DFT results

W4MoAl (space group P4/mmm)
functional: DFT-PBEsol
resistivity times mean free path, ρλ (in the basal plane): 9.991 10⁻¹⁶ Ω m²
resistivity times mean free path, ρλ (along c): 18.67 10⁻¹⁶ Ω m²
Poisson's ratio (Hill average): 0.349
longitudinal speed of sound in a polycrystal: 4.921 km/s
transverse speed of sound in a polycrystal: 2.372 km/s
elastic Debye temperature: 318.8 K

Sr2SnO2S2 (space group C2/m)
functional: r2SCAN+D3(BJ)-ATM
remark: doubtful: it includes the strain energy of another functional's geometry
formation energy: -2.22 eV/atom

BaPdSbO6 (space group P312)
functional: DFT-PBEsol
elastic constant C33: 105.8 GPa
elastic constant C44: 33.03 GPa
Poisson's ratio (Hill average): 0.332
longitudinal speed of sound in a polycrystal: 5.004 km/s
transverse speed of sound in a polycrystal: 2.509 km/s
elastic Debye temperature: 337.3 K

BeCu2BrCl3 (space group Cm), -0.8% biaxial strain parallel to (010)
functional: GFN1-xTB (tight binding)
remark: without LO-TO splitting
highest zone-center phonon frequency: 562 cm-1

In2B2NSb3 (space group P3m1)
functional: HSEsol
computed band gap: 0.00 eV

Cr2NiPt5 (space group I4/mmm)
functional: rev-vdW-DF2
remark: doubtful: it includes the strain energy of another functional's geometry
energy of mixing from CrPt3 and CrNi3 in the Pm-3m structure: -11.18 meV/atom

AlBiSe (space group P21/m), -1.2% uniaxial strain along [010]
functional: SCAN
computed band gap: 0.43 eV

LiAgGa2S4 (space group I-42m), -1.2% biaxial strain parallel to (001)
functional: DFT-HSE06
volume: 20.5 Å³/atom

hexagonal hafnium diboride, uniaxial strain ε = +3% along [11-20]
functional: DFT-r2SCAN
volume: 10.1 Å³/atom
measured: unstrained HfB2 (P6/mmm): volume 9.90 Å³/atom (diffraction)

SnGe (space group F-43m), at 1.5 GPa
functional: WC
density of states within about 0.2 eV of the Fermi level: 0.037 states/eV per atom

C4SiGe5 (space group Cm)
functional: DFT-PBEsol
remark: without LO-TO splitting
highest zone-center phonon frequency: 986 cm-1

La3SbBiAs (space group C2/c), at a pressure of 0.5 GPa
functional: DFT (LDA)
computed band gap: 0.00 eV

orthorhombic tin monosulfide (space group Pnma)
functional: LAK
volume: 28.8 Å³/atom
measured: volume 24.54 Å³/atom (diffraction)

AlPO4 (space group P21)
functional: r2SCAN+D3(BJ)-ATM
volume: 14.8 Å³/atom
measured: AlPO4 (P3121): volume 12.89 Å³/atom (diffraction)

Pd2AgZn (space group Fm-3m), at a pressure of 12 GPa
functional: DFT-HSE06
lowest optical phonon at the zone centre (negative if imaginary): 168.0 cm⁻¹

CsRbMg2Cl6 (space group Fm-3m)
functional: PET-OMAD-S (machine-learned potential)
volume: 25.0 Å³/atom

Zr3C2 (space group P-3m1), -0.75% biaxial strain parallel to (11-20)
functional: DFT-r2SCAN
volume: 15.6 Å³/atom

GaAlSb2 (space group R3m), +1.2% biaxial strain parallel to (0001)
functional: WC
volume: 29.3 Å³/atom

Ti2CrH2 (space group I4/mmm)
functional: SevenNet-l3i5 (machine-learned potential)
elastic constant C44: 77.86 GPa
Poisson's ratio (Hill average): 0.355
longitudinal speed of sound in a polycrystal: 6.428 km/s
transverse speed of sound in a polycrystal: 3.048 km/s
elastic Debye temperature: 467.4 K

stannite Ag2ZnSiS4
functional: PET-OMAD-S (machine-learned potential)
formation energy: -0.49 eV/atom

rhombohedral barium titanate, +2.4% biaxial strain parallel to (0001)
functional: r2SCANh
computed smallest direct gap: 4.316 eV
measured: unstrained BaTiO3 (P4mm): smallest direct gap 3.05 eV (298 K, optical absorption)

Zr4CP3 (space group Pm-3m)
functional: PET-OMAD-S (machine-learned potential)
formation energy: -1.16 eV/atom

iodine monobromide (IBr) (space group P21/c)
functional: rVV10
mean distance from the Br site to its first shell of neighbours: 2.800 Å

Sc2ZnSiO6 (space group R3)
functional: LDA+U
shear modulus (Hill average): 75.69 GPa
Young's modulus (Hill average): 198.9 GPa
elastic constant C11: 352.2 GPa
elastic constant C12: 188.0 GPa
elastic constant C13: 96.78 GPa